| Crystal | Symmetry | Case | Method | Remark | Result | measured |
|---|---|---|---|---|---|---|
| MnBaCs4Te4 | I-4 | - | PBE | - | density 4.14 g/cm³; energy above competing phases 110 meV/atom; cohesive energy 2.80 eV/atom | - |
| Cu3P7S | P-1 | - | a learned potential, on a structure that the potential relaxed and DFT didn't | - | volume by a learned potential, on a structure that it relaxed and DFT didn't 17.15 Å³ per atom; formation energy by a learned potential, on a structure that it relaxed and DFT didn't -0.105 eV per atom; energy above rivals by a learned potential, on a structure that it relaxed and DFT didn't 77 meV per atom | - |
| WTi5Si4 | P4/mnc | nonmagnetic calculation | r2SCAN | - | volume 15 Å³ per atom | - |
| Eu2SiS4 | P2_1/m | - | PBE | - | volume 24 Å³ per atom | volume = 23.93 Å³/atom (100 K, diffraction) |
| InRbO2 | R-3m | - | an optimally tuned hybrid with spin-orbit coupling | - | computed band gap 4.3 eV | - |
| PtCoV | Imm2 | nonmagnetic calculation | r2SCAN | - | formation energy -0.2 eV per atom | - |
| RbTaF6 | Cmcm | - | r2SCAN | - | formation energy -3.5 eV per atom | - |
| AlBeSc | R-3m | - | PBE | - | density 2.86 g/cm³; energy above competing phases 88 meV/atom; cohesive energy 4.03 eV/atom; states at Fermi level 0.73 per eV per atom | - |
| NiRhO(AsO4) | C2/c | - | r2SCAN | - | largest atomic moment 1.63 μB; magnetisation 0.00 T; lead of parallel spins over the best other order -16 meV per magnetic atom | - |
| Ga3Fe2 | P4/m | - | r2SCAN | - | bulk modulus 131 GPa | - |
| Cs2TeI5Br | I4mm | - | r2SCAN+rVV10 | - | density 4.75 g/cm³; energy above competing phases 7 meV/atom; cohesive energy 2.42 eV/atom | - |
| CrRuO4 | P21/c | - | r2SCAN+U | - | magnetic moment 0.0 μB per atom | - |
| CuBe2GaSe4 | I-42m | - | r2SCANh | - | formation energy -0.8 eV per atom | - |
| WMnCl5 | C222_1 | - | r2SCAN+U | - | formation energy -1.2 eV per atom | - |
| Sr2BiFeO6 | P21/c | - | r2SCANh | - | computed least direct gap 1.82 eV; density 6.80 g/cm³ | - |
| CsAg2Sc3Te6 | C2/m | - | HSEsol | - | magnetic moment 0.0 μB per atom | - |
| GaVTa | Cmcm | - | r2SCAN | - | volume 15 Å³ per atom | - |
| NaSbTe2 | Fdd2 | - | r2SCAN | - | magnetic moment 0.0 μB per atom | - |
| O1-CoO2 | - | - | r2SCAN | - | largest atomic moment 0.87 μB; magnetisation 0.00 T; lead of parallel spins over the best other order -31 meV per magnetic atom | - |
| AsI3 | P-1 | - | r2SCAN+D4 | - | density 4.69 g/cm³; energy above competing phases 15 meV/atom | AsI3 (hexagonal, R-3): density = 4.73 g/cm³ (298 K) |
| LuNaCs2F6 | Fm-3m | - | r2SCAN+rVV10 | - | density 5.46 g/cm³; energy above competing phases -35 meV/atom; cohesive energy 4.90 eV/atom | - |
| VMnO3 | Pna2_1 | - | r2SCAN+U | - | largest atomic moment 4.14 μB; magnetisation 0.00 T; lead of parallel spins over the best other order -10 meV per magnetic atom | - |
| GaO2H | I4_1md | - | HSE06 | - | computed band gap 4.8 eV | GaO2H (α, orthorhombic, Pnma): optical gap = 5.27 eV (direct allowed, sol-gel film on quartz annealed at 300 C, UV-VIS absorption) |
| CaCl2O8 | I-4m2 | - | r2SCAN | - | density 2.65 g/cm³; energy above competing phases 103 meV/atom; cohesive energy 3.16 eV/atom | CaCl2O8 (Pbca): density = 2.651 g/cm³ (298 K) |
| CuYOSe | P4/nmm | - | r2SCAN | - | magnetic moment 0.0 μB per atom | - |
| PdLi2O2 | Immm | - | r2SCAN | - | shear modulus 49 GPa; Young's modulus 126 GPa | - |
| Li5Cu9S9 | P3m1 | - | PBEsol | - | magnetic moment 0.0 μB per atom | - |
| TlNbZr2 | Fm-3m | - | PBE | - | volume 21 Å³ per atom | - |
| Rb2NaVI6 | C2/m | - | r2SCAN+rVV10 | the magnetic order is undecided | magnetic moment 0.0 μB per atom | - |
| TcNiO3 | R3c | - | HSE06 | - | volume 10 Å³ per atom | - |
| AuBiNa2O4 | C2/m | - | r2SCAN | - | bulk modulus 53 GPa | - |
| Ba2Pd2Sn | Fdd2 | - | r2SCAN | - | magnetic moment 0.0 μB per atom | - |